Calculated properties

formula, symmetry, case, functional, result, experiment
BaGe3Te4, "Pm, #6", -, PET-OMat-S (machine-learned potential), volume 33 Å³/atom, -
Ta5S8, "C2/m, #12", pressurized to 1.5 GPa, r2SCAN+D3(BJ), volume 18 Å³/atom, -
C6H4S4, P-1, at 1 GPa, PBEsol+D3(BJ), hole mass (harmonic mean over directions) 2.123 m_e, -
BiNbO4 (bismuth orthoniobate), "P-1, #2", (010) plane strained biaxially by +1%, DFT (r2SCAN), volume 14 Å³/atom, unstrained BiNbO4 (P-1): volume 13.55 Å³/atom (diffraction)